When bulk CaMoO4 (tetragonal scheelite, I41/a) is measured, the band gap is 4.5 eV (single crystal, optical absorption). According to HSE06 hybrid DFT, the scheelite-type calcium molybdate (001) surface (8.5 Å thick film) has a calculated lowest direct bandgap of 4.830 eV.
According to HISS, the orthorhombic Ca2CdO3 (001) surface (Immm) (5.0 Å thick film) has a calculated lowest direct bandgap of 2.304 eV.
At the optB88-vdW level, Hf2CN4 (P-3m1) shows a calculated lowest direct bandgap of 2.841 eV.
At the SG4 level, a slab cut parallel to the (11-20) plane of Cs2KI3 (~10 Å thick ({110} of the parent cubic lattice)) shows a calculated lowest direct bandgap of 3.676 eV.